Formula  Symmetry  Case  Functional  Result  observed
IrNiAs  P4/nmm, No. 129  neutral iridium-on-nickel antisite (IrNi), 24-atom supercell, referenced to the pure elements  PBEsol  formation energy 1.32 eV  -
In2AlAs2Sb  P3m1  (11-20) surface, 8.6 Å film  PET-OMAD-S (machine-learned potential)  surface energy 0.46 J/m2  -
anti-bixbyite triberyllium diphosphide  -  substitutional copper on the beryllium site (CuBe), site fraction 1/24  PET-OMAD-S (machine-learned potential)  substitution energy 0.58 eV  -
TiSiGe  F222, No. 22  (110) facet, d_slab = 4.2 Å  PBEsol  surface energy 1.94 J/m2  -
SnPb3Se2Te2  C2/m, No. 12  (100) facet, d_slab = 14.4 Å  PET-OMat-S (machine-learned potential)  surface energy 0.24 J/m2  -
zirconium disulphide  P2_1/c, No. 14  (001) facet, d_slab = 9.3 Å  PBE  ionization energy 5.24 eV  ZrS2 (P-3m1): ionisation energy 6.9 eV (single crystal, (001) face, photoemission threshold)
IrNi2Cu  Pmmm, No. 47  (110) facet, d_slab = 4.2 Å  LDA  net magnetic moment 0.35 μB/atom  -
SrZrAg2Ga2  Imm2, No. 44  (100) facet, d_slab = 4.3 Å  PBE  surface energy 0.84 J/m2  -
ordered Hf0.25Zr0.75O2  P-4m2, No. 115  substitutional yttrium on the zirconium site (YZr) (site 2 of 2), site fraction 1/12  PBE  substitution energy 2.18 eV  -
CoPd2Ni  Pmm2  (110) surface, 4.3 Å film  PBEsol  work function 5.14 eV  -
TiWCu  P3m1, No. 156  neutral tungsten-on-titanium antisite (WTi), 27-atom simulation cell  PBEsol  density of states within about 0.4 eV of the Fermi level 1.005 states/eV per atom  -
B4P3N  P-43m, No. 215  -  GFN1-xTB (tight binding)  volume 10.3 Å³/atom  -